Formula & Space group & Method & Cell volume per atom [Å^3/atom] & measured \\
\hline
orthorhombic SSeTi & No. 31 & r²SCAN+rVV10 & 21.1 & - \\
tetragonal Ge$_5$Hf$_4$Se$_5$ & No. 139 & r²SCAN+rVV10 & 19.4 & - \\
rhombohedral AgRhS$_2$ & No. 166 & r²SCAN+rVV10 & 19.1 & - \\
CaNi10Zn19 & P4/m & DFT-r2SCAN & 13.1 & - \\
Fe2N & Pnnm & DFT-r2SCAN & 10.0 & Fe2N (P-31m): volume 9.75 Å³/atom (diffraction) \\
monoclinic AgCl$_2$S$_4$Sc$_3$ & No. 12 & DFT-r2SCAN & 22.2 & - \\
rhombohedral GaI$_3$V & No. 161 & r²SCAN+rVV10 & 33.5 & - \\
cubic Ce$_6$N$_8$Ta & No. 225 & DFT-r2SCAN & 16.3 & - \\
tetragonal Bi$_7$K$_8$Mg$_8$Rh & No. 99 & r²SCAN+rVV10 & 32.1 & - \\
tetragonal FeGaN$_2$ & No. 122 & DFT-r2SCAN & 11.3 & - \\
trigonal C$_3$Ir$_2$Ti$_4$ & No. 164 & DFT-r2SCAN & 11.8 & - \\
tetragonal AsCsGeRh$_4$Si & No. 129 & DFT-r2SCAN & 20.6 & - \\